Computed values

r2SCAN+D3(BJ) gives C12H11Cl3CoN6 (No. 2) a b lattice parameter of 9.681 Å, a c lattice constant of 12.36 Å, a mass density of 1.746 g cm⁻³, an average distance from each atom to its closest neighbor of 1.250 Å, a minimum first-shell coordination distance d_min of Cl of 2.025 Å and a distance from Cl to its farthest first-shell neighbor of 2.542 Å. Experimentally, C12H11Cl3CoN6 (P-1) has a = 6.717, b = 9.674, c = 12.513 Å (single crystal, 100 K, single-crystal X-ray diffraction, on the paper's own axes).
HSE06+D3 gives C5H11NO5 (No. 9) (remark: doubtful: two programs disagree under rVV10) a b lattice parameter of 10.62 Å.
HSE gives Pb4Sn3S6Se (No. 8) (under uniaxial strain of -2% in the [010] direction) a b lattice parameter of 4.104 Å, a mass density of 6.563 g cm⁻³ and an average distance from each atom to its closest neighbor of 2.793 Å.
r²SCAN predicts that epsilon-Bi2O3 (under uniaxial strain of +2% in the [100] direction) has a b lattice parameter of 12.66 Å, a c lattice constant of 5.587 Å, a mass density of 8.436 g cm⁻³, an average distance from each atom to its closest neighbor of 2.118 Å, a minimum first-shell coordination distance d_min of Bi of 2.100 Å and a distance from Bi to its farthest first-shell neighbor of 2.553 Å. Experiment gives Bi2O3 (Pccn) a = 4.955, b = 12.73, c = 5.585 Å (293 K, diffraction, on the paper's own axes). Experiment gives unstrained Bi2O3 (α, P21/c) a density of 9.2 g/cm³ (directly measured density).
rVV10 gives GaN (No. 42) (remark: doubtful) a b lattice parameter of 6.362 Å.
GGA-PBEsol predicts that YCoAl2 (No. 63) (remark: doubtful) has a b lattice parameter of 9.836 Å.
r2SCAN+D3(BJ) predicts that C6H14O5 (No. 5) (under 6 GPa pressure) has a b lattice parameter of 6.964 Å, a c lattice constant of 4.621 Å, a mass density of 1.764 g cm⁻³, an average distance from each atom to its closest neighbor of 1.049 Å, a minimum first-shell coordination distance d_min of H of 0.993 Å and a distance from H to its farthest first-shell neighbor of 1.099 Å. As measured, C6H14O5 (C2) has a = 10.675, b = 7.35, c = 5.197 Å (on the paper's own axes).
r2SCAN+D3(BJ) predicts that C10H5FN2 (No. 2) (remark: doubtful: two programs disagree under rVV10) has a b lattice parameter of 7.069 Å. Experimentally, it has a = 6.954, b = 7.366, c = 9.149 Å (single crystal, 293 K, single-crystal X-ray diffraction, on the paper's own axes).
HSE06+D3 gives C4H3N3 (Pc) (+4.5% uniaxial strain along [001]) (remark: doubtful: two programs disagree under rVV10) a b lattice parameter of 3.782 Å. When C4H3N3 (Pc) is measured, a = 5.723, b = 3.696, c = 10.244 Å (158 K, on the paper's own axes).
HSE06+D3 gives CH4N2Se (P21212) a b lattice parameter of 7.871 Å, a c lattice constant of 5.707 Å, a mass density of 2.132 g cm⁻³, an average distance from each atom to its closest neighbor of 1.158 Å, a minimum first-shell coordination distance d_min of H of 1.014 Å and a distance from H to its farthest first-shell neighbor of 1.016 Å.